Computed values

Q: What does LAK give for Zr$_2$SiGe (space group Pmmm)?
A: The formation energy per atom is -0.50 eV per atom.

Q: What does PBE give for Ni$_2$Cu$_{13}$Sb$_{12}$ (nickel copper antimonide) (space group C2)?
A: The cell parameter a is 12.81 Å, the lattice constant b is 7.404 Å, the lattice constant c is 10.53 Å and the conventional unit-cell parameter β is 90.40 degrees.

Q: What does BLYP give for Cd3HgZn2Te6 (space group P3m1)?
A: The calculated min. direct gap is 0.341 eV.

Q: What does HSE03 give for Ba$_2$LaNbO$_6$ (barium lanthanum niobium oxide) (space group C2/m) (under biaxial strain of -2.4% in the (010) plane, other dimensions fixed)?
A: The calculated E$_g$ is 4.38 eV.

Q: What does PBE give for Li$_4$Au$_3$Cu$_3$Ge$_2$ (lithium gold copper germanide) (space group Cm) (+3.6% (010) biaxial strain)?
A: The volume per atom is 17.6 Å³/atom.

Task: estimate the PBE+U result for the Eu-Au-Sn compound EuAu$_4$Sn$_2$ (space group I4/mcm).
Answer: formation energy per atom -0.37 eV per atom

Q: What does r2SCAN give for Ti3TaSi8 (space group Cm)?
A: The density of states within about 0.4 eV of the Fermi energy is 0.312 states/eV per atom.

Q: What does rSCAN give for TiGe$_3$C$_4$ (space group P3m1) (remark: doubtful: it includes the strain energy of another functional's geometry)?
A: The formation energy per atom is 0.21 eV per atom.

Q: What does r2SCAN give for GeSb$_2$Se$_2$Te$_2$ (space group R3m) (remark: doubtful: the gap is so narrow that the bands may be inverted)?
A: The hole effective mass (harmonic mean over directions) is 0.078 m_e.

Q: What does PBEsol give for TaNb$_2$C$_3$ (tantalum niobium carbide) (space group C2/m) (ordered C2/m structure with 50% unlike-atom pairs)?
A: The formation energy per atom is -0.55 eV per atom.

Q: What does PBEsol give for LiScN2F2 (space group P21/c)?
A: The ⟨d⟩ from the F site to its 3 NNs is 2.080 Å.

Q: What does r2SCAN give for HfZr$_3$Se$_8$ (hafnium zirconium selenide) (space group R$\bar{3}$m)?
A: The volume per atom is 22.4 Å³/atom.

Q: What does PBEsol give for a sheet of Bi2Se3?
A: The calculated min. direct gap is 1.211 eV.

Q: What does LDA give for rock-salt vanadium carbide (space group Fm$\bar{3}$m)?
A: The formation energy per atom is -0.56 eV per atom.
Experiment gives it a formation enthalpy of -101.9 kJ/mol (NaCl type).

Task: estimate the PBE result for InAlN$_2$ (indium aluminum nitride) (space group P3m1) (uniaxial strain ε = +1.5% along [0001]).
Answer: strain energy 2.485 meV per atom and longitudinal stress in uniaxial tension (+) or compression (−) 3.960 GPa

Q: What does r2SCANh give for InGaTe2 (space group P-6m2) (+0.8% biaxial strain in the (0001) plane)?
A: The calculated E$_g$ is 0.78 eV.

Task: estimate the r2SCAN result for yttrium niobate (space group P2$_1$) (remark: doubtful: it includes the strain energy of another functional's geometry).
Answer: formation energy per atom -3.42 eV per atom

Task: estimate the PBEsol result for the Co-Ag-Cu compound Co$_2$AgCu (space group P$\bar{6}$m2).
Answer: volume per atom 12.4 Å³/atom

Q: What does PBE+D3(BJ) give for Zn$_5$Se$_4$Te (space group I$\bar{4}$m2) (-1% (100) biaxial strain)?
A: The volume per atom is 23.7 Å³/atom.

Task: estimate the PET-OMat-S (machine-learned potential) result for Mn5Si3-type Zr$_5$Si$_3$.
Answer: formation energy per atom -0.82 eV per atom
When it is measured, the formation enthalpy is -613 kJ/mol.

Task: estimate the PBE result for MgZnO$_2$ (magnesium zinc oxide) (space group Pmn2$_1$) (uniaxial strain ε = -1.5% along [001]).
Answer: volume per atom 12.2 Å³/atom

Q: What does PBE give for MnCoTe$_2$S$_2$ (space group Pm)?
A: The minimum first-shell coordination distance d$_{min}$ of S is 2.275 Å and the d$_{max}$ from S to its first coordination shell is 2.787 Å.

Q: What does PBEsol give for M'-YTaO4 (space group P2/c) (+2% biaxial strain in the (010) plane) (remark: doubtful: the result may have an error that comes from the set-up or the analysis)?
A: The conduction-band effective mass is 1.73 m_e.

Task: estimate the PBEsol result for Nb3Mo3AgAl (space group Pmm2).
Answer: volume per atom 16.1 Å³/atom

Task: estimate the GFN1-xTB (tight binding) result for SnPbSi$_2$Ge$_4$ (space group I$\bar{4}$) (+1% (001) biaxial strain).
Answer: volume per atom 26.3 Å³/atom

Task: estimate the HSE06 result for GeHf$_2$N$_4$ (space group P2$_1$/m).
Answer: calculated min. direct gap 2.739 eV

Task: estimate the MACE-MPA-0+D3(BJ) (machine-learned potential) result for BaAl2HfO6 (space group P4/mmm).
Answer: polycrystalline shear modulus in the Voigt-Reuss-Hill approximation 95.93 GPa, Young's modulus E in the Hill approximation 245.7 GPa, elastic tensor component C$_{11}$ 285.6 GPa, elastic tensor component C$_{12}$ 174.3 GPa, elastic tensor component C$_{13}$ 109.1 GPa and elastic tensor component C$_{33}$ 323.0 GPa

Task: estimate the HSE06 result for Ge (space group P43212).
Answer: calculated min. direct gap 1.006 eV

Q: What does PBE+D3(BJ) give for TiReS$_2$Se$_2$ (space group P3m1) (remark: doubtful)?
A: The density of states within about 0.4 eV of the Fermi energy is 0.563 states/eV per atom and the spin polarisation of the electronic states near the Fermi level is 12.88 %.

Task: estimate the r2SCAN result for NiAs-type PtSn.
Answer: volume per atom 20.3 Å³/atom
In experiments on PtSn (P63/mmc), the volume is 19.78 Å³/atom (diffraction).

Q: What does PBE give for HfMo$_5$N$_6$ (hafnium molybdenum nitride) (space group P$\bar{6}$m2)?
A: The density of states within about 0.4 eV of the Fermi energy is 0.653 states/eV per atom.

Task: estimate the LAK result for GaAlN$_2$ (gallium aluminum nitride) (space group P3m1) (uniaxial strain ε = -1% along [1$\bar{1}$00]).
Answer: volume per atom 11.1 Å³/atom